Relaxed structures from a DFT study of interstitial Ru in Sb2S3 (Pnma)

They can include metastable forms and reference structures, such as a clean host or a free molecule. Learned potentials proposed many of the starting structures, and made any amorphous part.

A periodic cell (RuS36Sb24, charge +4), relaxed in HSE06 with forces of up to 0.18 eV/Å left:
61
Lattice="0 0 -11.2231 0 -11.4668 0 -11.522 0 0" pbc="T T T"
Sb -7.718 -10.367 -11.212
Sb -11.506 -10.347 -11.185
Sb -9.576 -7.036 -10.551
Sb -5.687 -7.108 -10.429
Sb -1.95 -7.083 -10.404
S -9.617 -1.483 -10.097
S -5.5 -1.217 -10.039
S -2.158 -1.216 -10.028
Ru -3.85 -11.072 -9.671
S -9.598 -9.349 -9.604
S -2.04 -9.385 -9.373
S -5.58 -9.384 -9.346
S -7.624 -6.47 -8.816
S -0.014 -6.444 -8.807
S -3.811 -6.279 -8.697
Sb -7.749 -2.466 -8.68
Sb -11.492 -2.442 -8.697
Sb -3.843 -2.511 -8.556
S -7.654 -0.428 -7.324
S -3.847 -0.404 -7.345
S -0.025 -0.419 -7.307
Sb -11.464 -8.328 -7.127
Sb -7.668 -8.344 -7.114
Sb -3.798 -8.244 -7.136
S -9.595 -3.271 -6.891
S -5.698 -3.356 -6.651
S -1.972 -3.347 -6.634
S -9.557 -7.166 -5.971
S -5.792 -7.189 -5.91
S -1.801 -7.187 -5.897
Sb -9.596 -1.085 -5.668
Sb -5.846 -1.162 -5.496
Sb -1.826 -1.159 -5.48
Sb -3.817 -4.508 -4.885
Sb -11.495 -4.597 -4.738
Sb -7.67 -4.603 -4.736
S -11.447 -10.046 -4.56
S -7.759 -10.047 -4.58
S -3.852 -9.921 -4.645
S -11.486 -2.266 -3.965
S -7.697 -2.278 -3.961
S -3.838 -2.308 -3.854
Sb -5.81 -8.851 -3.47
Sb -1.878 -8.855 -3.455
Sb -9.601 -8.97 -3.243
S -5.785 -5.19 -3.143
S -1.858 -5.182 -3.142
S -9.587 -5.145 -3.078
S -5.822 -11.039 -2.072
S -1.872 -11.036 -2.065
S -9.587 -10.996 -1.692
Sb -5.732 -3.223 -1.564
Sb -1.904 -3.222 -1.555
Sb -9.574 -3.169 -1.372
S -3.835 -8.088 -1.249
S -7.608 -8.142 -0.95
S -0.042 -8.149 -0.974
Sb -3.85 -10.421 -0.84
S -3.814 -4.318 -0.376
S -11.515 -4.291 -0.269
S -7.635 -4.301 -0.279

A periodic cell (RuS36Sb24, net moment 2 μB), relaxed in HSE06:
61
Lattice="0 0 -11.2231 0 -11.4668 0 -11.522 0 0" pbc="T T T"
Sb -3.722 -10.399 -11.172
Sb -0.177 -10.425 -11.214
Sb -7.697 -10.308 -11.217
Sb -9.599 -6.997 -10.372
Sb -5.748 -6.992 -10.381
Sb -1.912 -6.869 -10.386
S -1.956 -1.742 -10.21
S -9.623 -1.51 -10.169
S -5.793 -1.514 -10.166
Ru -1.931 -11.021 -9.404
S -9.669 -9.231 -9.42
S -5.685 -9.239 -9.444
Sb -11.48 -2.714 -8.932
Sb -3.944 -2.723 -8.925
Sb -7.706 -2.584 -8.929
S -1.897 -8.83 -8.83
S -7.664 -6.292 -8.718
S -11.412 -6.158 -8.633
S -3.936 -6.171 -8.641
S -3.664 -0.534 -7.683
S -0.208 -0.527 -7.681
S -7.7 -0.563 -7.401
Sb -11.476 -8.144 -7.137
Sb -3.843 -8.143 -7.122
Sb -7.66 -8.177 -7.033
S -9.666 -3.383 -6.665
S -5.712 -3.382 -6.672
S -1.919 -3.463 -6.643
Sb -1.94 -1.14 -5.858
S -1.904 -7.159 -5.819
S -5.856 -7.058 -5.756
S -9.448 -7.049 -5.763
Sb -9.56 -1.182 -5.636
Sb -5.851 -1.186 -5.641
Sb -7.663 -4.598 -4.873
Sb -11.486 -4.503 -4.898
Sb -3.826 -4.507 -4.895
S -11.514 -10.042 -4.522
S -7.688 -9.997 -4.51
S -3.88 -10.043 -4.521
S -7.697 -2.154 -4.044
S -11.504 -2.273 -3.911
S -3.858 -2.274 -3.917
Sb -1.933 -9.001 -3.302
Sb -9.618 -8.98 -3.225
Sb -5.766 -8.971 -3.228
S -1.915 -5.176 -3.18
S -9.522 -5.102 -3.152
S -5.82 -5.111 -3.152
S -1.937 -11.042 -1.832
S -9.553 -10.979 -1.744
S -5.802 -10.965 -1.723
Sb -1.905 -3.174 -1.738
Sb -5.761 -3.171 -1.552
Sb -9.57 -3.164 -1.543
S -7.688 -8.067 -0.946
S -3.662 -8.101 -0.774
S -0.166 -8.112 -0.782
S -11.49 -4.281 -0.424
S -3.836 -4.273 -0.411
S -7.663 -4.29 -0.311

A periodic cell (RuS36Sb24, charge +5, net moment 1 μB), relaxed in HSE06 with forces of up to 0.11 eV/Å left:
61
Lattice="0 0 -11.2231 0 -11.4668 0 -11.522 0 0" pbc="T T T"
Sb -11.433 -10.353 -11.22
Sb -9.585 -7.019 -10.594
Sb -1.955 -7.097 -10.369
Sb -5.673 -7.111 -10.336
S -5.384 -1.147 -10.197
S -9.626 -1.456 -10.111
S -2.13 -1.309 -10.07
Ru -3.842 -11.054 -9.631
S -9.591 -9.332 -9.612
S -2.059 -9.404 -9.324
S -5.532 -9.385 -9.192
S -7.619 -6.465 -8.796
S -0.044 -6.472 -8.796
Sb -0.001 -2.429 -8.76
S -3.813 -6.283 -8.658
Sb -3.788 -2.593 -8.683
Sb -7.809 -2.449 -8.653
S -3.847 -0.495 -7.38
S -7.613 -0.411 -7.325
S -0.034 -0.426 -7.324
Sb -11.504 -8.342 -7.098
Sb -7.693 -8.346 -7.102
Sb -3.838 -8.236 -7.067
S -9.554 -3.257 -6.94
S -1.961 -3.377 -6.66
S -5.756 -3.398 -6.559
S -9.591 -7.164 -5.993
S -5.814 -7.171 -5.908
S -1.815 -7.178 -5.881
Sb -9.599 -1.06 -5.691
Sb -1.82 -1.192 -5.521
Sb -5.85 -1.2 -5.443
Sb -3.855 -4.489 -4.932
S -3.85 -9.881 -4.686
Sb -11.503 -4.624 -4.686
Sb -7.655 -4.584 -4.749
S -7.75 -10.024 -4.574
S -11.44 -10.033 -4.548
S -11.458 -2.261 -4.004
S -7.722 -2.268 -3.926
S -3.832 -2.318 -3.851
Sb -5.803 -8.826 -3.454
Sb -1.878 -8.826 -3.451
Sb -9.588 -8.916 -3.285
S -5.793 -5.211 -3.15
S -1.855 -5.199 -3.127
S -9.598 -5.15 -3.048
S -5.799 -11.024 -2.081
S -1.885 -11.029 -2.098
S -9.562 -10.962 -1.725
Sb -5.744 -3.267 -1.566
Sb -1.912 -3.253 -1.528
Sb -9.589 -3.199 -1.363
S -3.834 -8.038 -1.276
S -0.043 -8.13 -0.97
Sb -3.831 -10.359 -0.858
S -7.607 -8.106 -0.95
S -3.826 -4.361 -0.353
S -7.644 -4.317 -0.264
S -0.007 -4.303 -0.223
Sb -7.743 -10.34 -0.016

A periodic cell (RuS36Sb24, charge +6), relaxed in DD-RSH-CAM:
61
Lattice="0 0 -11.2231 0 -11.4668 0 -11.522 0 0" pbc="T T T"
Sb -7.689 -10.29 -11.209
S -3.69 -4.597 -11.028
Sb -5.964 -6.969 -10.614
Sb -9.601 -6.842 -10.412
S -9.626 -1.414 -10.153
S -5.804 -1.353 -10.125
S -1.905 -1.337 -10.025
S -5.696 -9.15 -9.566
S -9.637 -9.149 -9.579
S -1.915 -8.997 -9.382
S -3.538 -5.455 -9.142
Sb -7.695 -2.583 -9.083
Ru -1.877 -6.839 -9.012
S -7.723 -6.281 -8.781
Sb -0.029 -2.5 -8.839
Sb -3.852 -2.37 -8.826
S -11.32 -6.237 -8.495
Sb -7.591 -8.301 -7.229
S -7.722 -0.701 -7.248
S -11.457 -0.54 -7.245
S -3.927 -0.522 -7.16
Sb -11.335 -8.442 -7.049
Sb -3.918 -8.839 -6.884
S -2.026 -7.151 -6.637
S -1.912 -3.419 -6.577
S -5.789 -3.556 -6.457
S -9.647 -3.557 -6.287
S -5.631 -7.183 -6.134
S -9.415 -7.238 -5.855
Sb -9.623 -1.147 -5.667
Sb -5.809 -1.251 -5.52
Sb -1.998 -1.261 -5.476
Sb -3.984 -4.541 -4.975
Sb -11.413 -4.599 -4.781
S -7.617 -10.1 -4.556
S -3.857 -10.004 -4.578
S -11.44 -9.917 -4.649
Sb -7.715 -4.74 -4.635
S -3.816 -2.386 -3.809
S -0.197 -2.468 -3.559
S -7.577 -2.481 -3.534
Sb -9.494 -8.895 -3.416
Sb -5.817 -8.892 -3.318
Sb -1.819 -8.955 -3.232
S -9.635 -5.273 -2.975
S -5.691 -5.34 -3.043
S -1.988 -5.42 -2.671
S -1.893 -10.95 -1.839
Sb -5.895 -3.245 -1.758
S -9.582 -10.86 -1.739
S -5.676 -10.85 -1.742
Sb -1.795 -3.152 -1.605
Sb -9.601 -3.191 -1.525
S -11.497 -8.028 -1.276
S -3.77 -7.98 -1.186
S -7.651 -7.972 -0.984
Sb -1.828 -6.491 -0.443
S -7.687 -4.252 -0.274
S -0.004 -4.221 -0.18
Sb -11.491 -10.213 -0.062
Sb -3.817 -10.206 -0.071

A periodic cell (RuS36Sb24, charge +5, net moment 3 μB), relaxed in DD-RSH-CAM with forces of up to 0.11 eV/Å left:
61
Lattice="0 0 -11.2231 0 -11.4668 0 -11.522 0 0" pbc="T T T"
Sb -11.431 -10.353 -11.196
Sb -9.564 -7.024 -10.594
Sb -5.678 -7.08 -10.389
Sb -1.944 -7.112 -10.338
S -2.287 -1.152 -10.168
S -9.582 -1.465 -10.105
S -5.541 -1.271 -10.08
Ru -3.838 -11.033 -9.612
S -9.577 -9.326 -9.595
S -5.609 -9.404 -9.377
S -2.042 -9.396 -9.267
S -7.592 -6.454 -8.803
S -0.039 -6.458 -8.785
S -3.826 -6.302 -8.67
Sb -3.872 -2.594 -8.73
Sb -11.38 -2.48 -8.651
Sb -7.684 -2.419 -8.745
S -3.849 -0.502 -7.369
S -7.639 -0.422 -7.31
S -0.059 -0.419 -7.324
Sb -11.471 -8.353 -7.104
Sb -7.654 -8.335 -7.104
Sb -3.791 -8.269 -7.054
S -9.625 -3.269 -6.93
S -5.729 -3.387 -6.623
S -1.915 -3.382 -6.575
S -9.554 -7.162 -5.988
S -5.796 -7.172 -5.876
S -1.805 -7.184 -5.891
Sb -9.597 -1.06 -5.678
Sb -5.847 -1.197 -5.49
Sb -1.823 -1.182 -5.467
Sb -3.821 -4.483 -4.954
Sb -7.663 -4.614 -4.715
Sb -0.002 -4.572 -4.741
S -11.447 -10.036 -4.566
S -7.743 -10.044 -4.566
S -3.844 -9.905 -4.646
S -7.738 -2.261 -3.971
S -11.478 -2.254 -3.915
S -3.847 -2.319 -3.839
Sb -5.796 -8.815 -3.473
Sb -1.876 -8.83 -3.441
Sb -9.593 -8.934 -3.281
S -1.869 -5.21 -3.151
S -9.592 -5.157 -3.057
S -5.796 -5.202 -3.143
S -5.794 -11.022 -2.055
S -1.87 -11.024 -2.068
S -9.598 -10.973 -1.732
Sb -1.914 -3.266 -1.577
Sb -5.748 -3.246 -1.557
Sb -9.586 -3.21 -1.384
S -3.819 -8.014 -1.276
S -7.613 -8.109 -0.965
Sb -3.83 -10.338 -0.851
S -0.045 -8.123 -0.947
S -3.838 -4.353 -0.353
S -7.631 -4.32 -0.254
S -0.018 -4.303 -0.248
Sb -7.73 -10.356 -0.021

A periodic cell (RuS36Sb24, charge +3, net moment 1 μB), relaxed in DD-RSH-CAM:
61
Lattice="0 0 -11.2231 0 -11.4668 0 -11.522 0 0" pbc="T T T"
Sb -11.473 -10.351 -11.219
Sb -9.579 -7.008 -10.543
Sb -5.697 -7.121 -10.405
Sb -1.944 -7.102 -10.387
S -9.62 -1.445 -10.1
S -5.489 -1.263 -10.087
S -2.163 -1.278 -10.085
Ru -3.833 -11.012 -9.639
S -9.599 -9.325 -9.603
S -5.611 -9.397 -9.311
S -2.022 -9.401 -9.324
S -7.634 -6.46 -8.797
S -0.016 -6.442 -8.788
Sb -3.844 -2.643 -8.768
S -3.817 -6.31 -8.682
Sb -7.728 -2.418 -8.707
Sb -0.003 -2.4 -8.743
S -3.833 -0.555 -7.377
S -7.64 -0.411 -7.306
S -0.035 -0.413 -7.299
Sb -11.463 -8.331 -7.107
Sb -7.682 -8.34 -7.1
Sb -3.805 -8.279 -7.143
S -9.583 -3.281 -6.85
S -5.753 -3.385 -6.58
S -1.905 -3.387 -6.566
S -9.564 -7.14 -5.953
S -5.795 -7.193 -5.903
S -1.809 -7.19 -5.894
Sb -9.593 -1.113 -5.637
Sb -5.806 -1.168 -5.517
Sb -1.853 -1.167 -5.509
Sb -3.824 -4.503 -4.902
Sb -11.514 -4.556 -4.775
Sb -7.655 -4.563 -4.768
S -11.466 -10.02 -4.556
S -7.749 -10.022 -4.568
S -3.859 -9.929 -4.645
S -11.472 -2.255 -3.914
S -7.704 -2.26 -3.912
S -3.836 -2.304 -3.849
Sb -5.8 -8.83 -3.471
Sb -1.899 -8.835 -3.461
Sb -9.605 -8.929 -3.256
S -9.586 -5.153 -3.07
S -5.778 -5.194 -3.141
S -1.864 -5.186 -3.145
S -5.797 -11.02 -2.058
S -1.891 -11.021 -2.061
S -9.592 -10.974 -1.743
Sb -5.724 -3.239 -1.557
Sb -1.901 -3.238 -1.553
Sb -9.571 -3.215 -1.43
S -3.835 -8.019 -1.233
S -7.616 -8.124 -0.964
S -0.042 -8.128 -0.982
Sb -3.842 -10.356 -0.821
S -3.808 -4.358 -0.354
S -7.62 -4.295 -0.255
S 0 -4.288 -0.245
Sb -7.738 -10.369 -0.02

A periodic cell (RuS36Sb24, charge +2), relaxed in DD-RSH-CAM:
61
Lattice="0 0 -11.2231 0 -11.4668 0 -11.522 0 0" pbc="T T T"
Sb -11.473 -10.347 -11.221
Sb -9.58 -7.01 -10.543
Sb -5.696 -7.125 -10.385
Sb -1.95 -7.111 -10.368
S -9.614 -1.402 -10.107
S -5.52 -1.315 -10.083
S -2.155 -1.323 -10.088
Ru -3.832 -11.001 -9.608
S -9.597 -9.315 -9.597
S -5.665 -9.402 -9.341
S -1.995 -9.4 -9.332
S -7.644 -6.446 -8.794
S -0.012 -6.435 -8.786
Sb -3.845 -2.68 -8.816
Sb -7.671 -2.377 -8.767
Sb -0.04 -2.369 -8.802
S -3.826 -6.313 -8.669
S -3.832 -0.595 -7.37
S -7.646 -0.415 -7.295
S -0.022 -0.425 -7.297
Sb -3.803 -8.307 -7.166
Sb -11.464 -8.334 -7.112
Sb -7.68 -8.335 -7.106
S -9.575 -3.323 -6.733
S -5.766 -3.389 -6.566
S -1.889 -3.391 -6.559
S -9.566 -7.131 -5.959
S -5.782 -7.203 -5.914
S -1.826 -7.199 -5.915
Sb -9.59 -1.146 -5.596
Sb -5.789 -1.159 -5.532
Sb -1.867 -1.157 -5.537
Sb -3.824 -4.511 -4.877
Sb -11.496 -4.526 -4.823
Sb -7.671 -4.531 -4.818
S -11.476 -10.002 -4.564
S -7.745 -10.006 -4.565
S -3.864 -9.935 -4.644
S -11.487 -2.257 -3.888
S -7.687 -2.258 -3.886
S -3.832 -2.299 -3.854
Sb -5.798 -8.833 -3.456
Sb -1.906 -8.839 -3.452
Sb -9.608 -8.93 -3.234
S -5.77 -5.185 -3.143
S -1.868 -5.179 -3.147
S -9.583 -5.149 -3.083
S -5.796 -11.01 -2.039
S -1.888 -11.01 -2.047
S -9.598 -10.974 -1.763
Sb -5.718 -3.246 -1.554
Sb -1.899 -3.243 -1.557
Sb -9.569 -3.212 -1.472
S -3.835 -8.024 -1.224
S -7.627 -8.123 -0.978
S -0.042 -8.125 -0.989
Sb -3.839 -10.358 -0.772
S -3.803 -4.361 -0.334
S -7.626 -4.276 -0.254
S -11.512 -4.27 -0.249
Sb -7.725 -10.359 -0.008

A periodic cell (RuS36Sb24, charge +1, net moment 1 μB), relaxed in DD-RSH-CAM:
61
Lattice="0 0 -11.2231 0 -11.4668 0 -11.522 0 0" pbc="T T T"
Sb -7.699 -10.214 -10.939
Sb -5.771 -6.952 -10.36
Sb -1.934 -6.865 -10.36
Sb -9.573 -6.932 -10.323
S -1.856 -1.787 -10.264
S -9.594 -1.54 -10.19
S -5.768 -1.499 -10.189
Ru -1.864 -11.066 -9.521
S -5.761 -9.249 -9.452
S -9.656 -9.218 -9.426
Sb -11.419 -2.775 -8.958
Sb -3.893 -2.691 -8.961
S -1.909 -8.863 -8.861
Sb -7.662 -2.586 -8.932
S -7.684 -6.32 -8.629
S -11.396 -6.178 -8.586
S -4.001 -6.218 -8.609
S -3.496 -0.437 -7.845
S -0.085 -0.575 -7.662
S -7.697 -0.559 -7.415
Sb -11.515 -8.197 -7.14
Sb -3.899 -8.208 -7.079
Sb -7.687 -8.239 -6.977
S -1.905 -3.456 -6.674
S -9.618 -3.398 -6.667
S -5.663 -3.346 -6.705
Sb -1.891 -1.126 -5.919
S -1.947 -7.175 -5.846
S -9.464 -7.147 -5.678
S -5.858 -7.143 -5.712
Sb -9.602 -1.155 -5.728
Sb -5.868 -1.22 -5.575
Sb -7.644 -4.594 -4.852
Sb -11.469 -4.483 -4.928
Sb -3.816 -4.496 -4.909
S -0.051 -10.008 -4.554
S -3.933 -10 -4.541
S -7.755 -10.115 -4.289
S -7.668 -2.158 -4.04
S -11.497 -2.263 -3.941
S -3.862 -2.272 -3.916
Sb -1.994 -8.901 -3.404
Sb -5.801 -8.958 -3.158
Sb -9.705 -8.928 -3.233
S -1.902 -5.188 -3.212
S -9.497 -5.094 -3.167
S -5.788 -5.142 -3.152
S -1.981 -10.97 -1.917
Sb -1.877 -3.197 -1.758
S -9.853 -10.953 -1.598
S -5.686 -10.957 -1.629
Sb -5.736 -3.196 -1.557
Sb -9.537 -3.168 -1.514
S -7.723 -8.095 -0.913
S -3.708 -8.047 -0.755
S -0.172 -7.986 -0.818
S -11.46 -4.326 -0.453
S -3.802 -4.289 -0.415
S -7.64 -4.334 -0.302
Sb -0.207 -10.309 -0.175
Sb -3.761 -10.396 -0.053

A periodic cell (RuS36Sb24), relaxed in DD-RSH-CAM with forces of up to 0.10 eV/Å left:
61
Lattice="0 0 -11.2231 0 -11.4668 0 -11.522 0 0" pbc="T T T"
Sb -3.636 -10.594 -11.105
Sb -7.641 -10.296 -11.15
Sb -5.729 -7.055 -10.413
Sb -1.968 -6.873 -10.405
Sb -9.566 -6.916 -10.304
S -1.804 -1.727 -10.238
S -9.582 -1.54 -10.167
S -5.787 -1.483 -10.153
Ru -1.75 -11.014 -9.451
S -5.735 -9.294 -9.44
S -9.705 -9.154 -9.373
Sb -11.41 -2.794 -8.964
Sb -3.861 -2.638 -8.955
Sb -7.657 -2.616 -8.927
S -1.848 -8.831 -8.848
S -7.644 -6.271 -8.684
S -3.97 -6.226 -8.65
S -11.431 -6.088 -8.597
S -3.43 -0.39 -7.853
S -0.038 -0.611 -7.599
S -7.712 -0.583 -7.399
Sb -11.506 -8.118 -7.186
Sb -3.885 -8.186 -7.093
Sb -7.678 -8.188 -7.037
S -1.906 -3.466 -6.657
S -5.649 -3.351 -6.689
S -9.613 -3.422 -6.624
Sb -1.893 -1.141 -5.87
S -1.979 -7.171 -5.812
S -5.835 -7.105 -5.759
S -9.425 -7.055 -5.697
Sb -9.634 -1.139 -5.733
Sb -5.913 -1.227 -5.55
Sb -7.657 -4.591 -4.862
Sb -11.47 -4.492 -4.922
Sb -3.817 -4.528 -4.874
S -0.086 -10.005 -4.576
S -3.971 -10.078 -4.478
S -7.879 -10.031 -4.528
S -7.658 -2.177 -4
S -3.845 -2.286 -3.888
S -0.008 -2.257 -3.939
Sb -2.042 -8.966 -3.337
Sb -9.743 -8.896 -3.328
Sb -5.926 -9.068 -3.165
S -1.898 -5.189 -3.171
S -9.505 -5.06 -3.153
S -5.779 -5.15 -3.128
S -1.877 -11.027 -1.861
S -6.116 -11.078 -1.812
Sb -1.881 -3.171 -1.756
S -9.806 -10.922 -1.612
Sb -5.725 -3.177 -1.581
Sb -9.535 -3.136 -1.496
S -7.744 -8.067 -0.919
S -0.162 -7.964 -0.86
S -3.658 -8.209 -0.688
S -11.451 -4.288 -0.421
S -3.791 -4.234 -0.373
S -7.639 -4.291 -0.304
Sb -0.146 -10.259 -0.147

A periodic cell (RuS36Sb24, charge -1, net moment 1 μB), relaxed in DD-RSH-CAM with forces of up to 0.16 eV/Å left:
61
Lattice="0 0 -11.2231 0 -11.4668 0 -11.522 0 0" pbc="T T T"
Sb -1.928 -6.745 -10.596
Sb -9.731 -6.863 -10.323
Sb -5.682 -6.847 -10.33
S -9.627 -1.429 -10.175
S -5.765 -1.412 -10.184
S -1.926 -1.428 -10.191
S -1.94 -9.061 -9.66
S -9.544 -9.155 -9.571
S -5.822 -9.182 -9.644
Sb -3.859 -2.554 -9.002
Sb -0.002 -2.58 -8.99
Sb -7.695 -2.512 -8.906
S -3.675 -6.308 -8.757
S -0.226 -6.277 -8.757
S -7.645 -6.255 -8.689
Ru -1.96 -7.76 -7.577
S -3.783 -0.633 -7.381
S -0.04 -0.642 -7.381
S -7.675 -0.523 -7.397
Sb -7.645 -8.237 -7.067
Sb -11.236 -8.963 -6.866
Sb -4.152 -8.958 -6.822
S -9.576 -3.432 -6.67
S -5.761 -3.434 -6.655
S -1.903 -3.52 -6.572
S -9.64 -7.16 -6.028
S -5.695 -7.133 -5.965
Sb -9.611 -1.201 -5.68
Sb -5.737 -1.196 -5.687
Sb -1.899 -1.272 -5.564
S -1.894 -6.922 -5.468
Sb -0.066 -4.652 -4.907
Sb -7.678 -4.556 -4.883
Sb -3.795 -4.631 -4.889
S -7.705 -9.919 -4.559
S -0.1 -9.934 -4.584
S -3.779 -9.936 -4.506
S -11.496 -2.312 -3.916
S -7.673 -2.302 -3.933
S -3.85 -2.308 -3.907
Sb -1.938 -8.666 -3.29
Sb -9.552 -8.844 -3.197
Sb -5.862 -8.811 -3.172
S -9.546 -5.202 -3.12
S -5.774 -5.189 -3.118
S -1.91 -5.091 -3.105
S -9.652 -10.916 -1.853
S -5.758 -10.905 -1.852
S -1.901 -10.814 -1.827
Sb -9.544 -3.204 -1.647
Sb -5.757 -3.183 -1.646
Sb -1.886 -3.043 -1.647
S -7.707 -8.024 -1.196
S -11.426 -7.969 -1.056
S -3.932 -8.003 -1.118
S -11.51 -4.201 -0.395
S -3.789 -4.181 -0.393
S -7.641 -4.241 -0.33
Sb -7.68 -10.216 -0.082
Sb -3.854 -10.228 -0.103
Sb -0.004 -10.226 -0.103

A periodic cell (RuS36Sb24, charge -2), relaxed in DD-RSH-CAM:
61
Lattice="0 0 -11.2231 0 -11.4668 0 -11.522 0 0" pbc="T T T"
Sb -1.949 -6.722 -10.625
Sb -9.783 -6.862 -10.273
Sb -5.655 -6.834 -10.266
S -9.64 -1.455 -10.182
S -1.934 -1.46 -10.189
S -5.766 -1.434 -10.165
S -1.944 -9.021 -9.72
S -5.85 -9.161 -9.613
S -9.503 -9.131 -9.527
Sb -3.869 -2.593 -9
Sb -0.002 -2.616 -9.001
Sb -7.698 -2.541 -8.901
S -3.628 -6.355 -8.726
S -0.287 -6.33 -8.732
S -7.62 -6.216 -8.619
Ru -1.939 -7.873 -7.606
S -3.772 -0.676 -7.383
S -0.052 -0.681 -7.404
S -7.695 -0.524 -7.421
Sb -7.634 -8.204 -7.056
Sb -11.258 -9.056 -6.87
Sb -4.108 -9.057 -6.826
S -9.587 -3.429 -6.673
S -5.778 -3.425 -6.684
S -1.896 -3.539 -6.546
S -9.678 -7.183 -6.042
S -5.628 -7.166 -5.973
Sb -9.61 -1.169 -5.739
Sb -5.73 -1.203 -5.685
S -1.931 -6.869 -5.531
Sb -1.915 -1.283 -5.527
Sb -3.735 -4.688 -4.924
Sb -7.652 -4.581 -4.875
Sb -0.041 -4.641 -4.904
S -0.158 -9.904 -4.55
S -7.71 -9.916 -4.536
S -3.724 -9.901 -4.465
S -7.667 -2.313 -3.951
S -11.502 -2.306 -3.903
S -3.856 -2.296 -3.927
Sb -1.926 -8.445 -3.491
Sb -9.539 -8.839 -3.172
Sb -5.865 -8.802 -3.153
S -9.53 -5.197 -3.118
S -5.78 -5.203 -3.118
S -1.913 -5.067 -3.106
S -9.671 -10.906 -1.846
S -5.751 -10.893 -1.846
S -1.894 -10.752 -1.782
Sb -5.775 -3.194 -1.66
Sb -9.537 -3.192 -1.644
Sb -1.896 -3.012 -1.638
S -7.714 -8.034 -1.229
S -3.986 -7.965 -1.091
S -11.369 -7.931 -1.006
S -11.515 -4.205 -0.43
S -3.803 -4.181 -0.41
S -7.652 -4.246 -0.333
Sb -3.811 -10.215 -0.13
Sb -0.049 -10.222 -0.115
Sb -7.681 -10.181 -0.03

A periodic cell (RuS36Sb24, charge -3, net moment 1 μB), relaxed in DD-RSH-CAM:
61
Lattice="0 0 -11.2231 0 -11.4668 0 -11.522 0 0" pbc="T T T"
Sb -1.909 -6.738 -10.646
S -2.171 -1.388 -10.351
Sb -5.589 -6.875 -10.338
Sb -9.708 -6.786 -10.19
S -9.615 -1.378 -10.217
S -5.832 -1.391 -10.188
S -1.898 -9.039 -9.722
S -5.867 -9.155 -9.583
S -9.515 -9.097 -9.531
Sb -11.261 -2.99 -9.266
Sb -3.894 -2.598 -9.159
Sb -7.75 -2.528 -9.01
S -3.603 -6.393 -8.752
S -0.283 -6.336 -8.706
S -7.668 -6.208 -8.606
Ru -1.918 -7.909 -7.608
S -0.014 -0.795 -7.392
S -3.785 -0.711 -7.405
S -7.722 -0.553 -7.42
Sb -7.653 -8.209 -7.046
Sb -11.246 -9.108 -6.852
Sb -4.106 -9.077 -6.834
S -5.824 -3.476 -6.606
S -1.909 -3.58 -6.515
S -9.552 -3.466 -6.517
S -9.686 -7.198 -6.008
S -5.633 -7.166 -6
Sb -5.705 -1.218 -5.719
Sb -9.655 -1.147 -5.736
Sb -1.841 -1.278 -5.641
S -1.933 -6.878 -5.544
Sb -7.705 -4.568 -4.901
Sb -3.782 -4.632 -4.837
Sb -0.097 -4.61 -4.831
S -7.687 -9.895 -4.531
S -3.726 -9.895 -4.466
S -0.162 -9.888 -4.51
S -3.89 -2.283 -3.895
S -0.001 -2.273 -3.87
S -7.652 -2.361 -3.815
Sb -1.932 -8.373 -3.537
Sb -9.538 -8.812 -3.164
Sb -5.853 -8.8 -3.162
S -9.579 -5.202 -3.058
S -5.764 -5.23 -3.062
S -1.939 -5.034 -3.025
S -9.643 -10.894 -1.865
S -5.741 -10.884 -1.838
S -1.899 -10.745 -1.769
Sb -5.782 -3.18 -1.722
Sb -9.496 -3.14 -1.741
Sb -2.005 -2.892 -1.528
S -7.69 -8.009 -1.219
S -11.349 -7.932 -1.04
S -3.977 -7.949 -1.042
S -3.819 -4.206 -0.361
S -0.013 -4.128 -0.382
S -7.673 -4.189 -0.344
Sb -3.741 -10.26 -0.103
Sb 0.001 -10.201 -0.128
Sb -7.637 -10.159 -0.03

A periodic cell (RuS36Sb24, charge -4), relaxed in DD-RSH-CAM:
61
Lattice="0 0 -11.2231 0 -11.4668 0 -11.522 0 0" pbc="T T T"
Sb -7.787 -10.801 -11.222
Sb -3.855 -10.139 -11.127
Sb -0.198 -10.142 -11.034
Sb -9.542 -6.942 -10.647
Sb -5.905 -6.922 -10.644
S -6.068 -1.145 -10.461
S -9.427 -1.141 -10.363
S -1.961 -1.39 -10.347
Sb -1.941 -6.12 -10.215
S -1.96 -9.242 -9.479
S -9.75 -9.027 -9.402
S -5.676 -9.017 -9.404
Sb -7.713 -2.426 -9.201
Sb -3.678 -2.751 -9.114
Sb -0.266 -2.766 -9.093
S -7.716 -6.237 -8.795
S -3.778 -6.101 -8.502
S -0.116 -6.095 -8.495
Ru -1.975 -4.372 -8.276
S -7.693 -0.587 -7.355
Sb -7.692 -8.228 -7.261
S -3.764 -0.7 -7.339
S -0.159 -0.72 -7.335
Sb -3.825 -8.228 -7.192
Sb -0.041 -8.233 -7.211
S -9.669 -3.522 -6.561
S -5.732 -3.526 -6.54
S -1.969 -3.55 -6.189
S -5.779 -7.184 -5.961
S -9.596 -7.213 -5.949
S -1.922 -7.241 -5.79
Sb -9.655 -1.258 -5.673
Sb -5.786 -1.242 -5.689
Sb -1.964 -1.081 -5.646
Sb -7.711 -4.598 -4.884
Sb -3.886 -4.608 -4.768
Sb -0.02 -4.602 -4.778
S -7.697 -10.062 -4.659
S -3.881 -9.994 -4.479
S -0.035 -10.039 -4.454
S -7.718 -2.323 -3.958
S -11.465 -2.353 -3.768
S -3.943 -2.371 -3.738
Sb -5.827 -9.004 -3.252
Sb -9.59 -9.078 -3.229
Sb -1.956 -8.911 -3.198
S -9.524 -5.205 -3.054
S -5.896 -5.195 -3.031
S -1.929 -5.204 -3.014
S -9.531 -11.097 -1.838
S -5.822 -10.973 -1.79
S -1.971 -10.872 -1.665
Sb -9.565 -3.14 -1.67
Sb -5.829 -3.113 -1.685
Sb -1.929 -3.091 -1.668
S -11.432 -8.078 -1.092
S -3.978 -8.017 -1.102
S -7.711 -7.794 -0.946
S -11.494 -4.197 -0.43
S -3.906 -4.161 -0.428
S -7.708 -4.201 -0.243
